rocksalt GeC (space group Fm-3m) (+3% isotropic strain within the (001) plane) was studied in PET-OMat-S (machine-learned potential), where its volume per atom equals 10.9 A^3/atom. Within r2SCAN, Sr2CaMoO6 (space group Fm-3m) is found to have a calculated VBM–CBM gap of 2.45 eV. Experimentally, Sr2CaMoO6 (P21/c) has an optical gap of 2.7 eV (at room temperature, from the onset of optical absorption). Cd3Mg2S4Se (space group R3m) was studied in PBE, where its volume per atom equals 25.6 A^3/atom. Ta2Nb2Si3Ge (space group Pm) was studied in PBEsol, where its shortest bond length from Ta to its first coordination sphere equals 2.634 angstrom and its distance from Ta to its farthest first-shell neighbor equals 3.230 angstrom.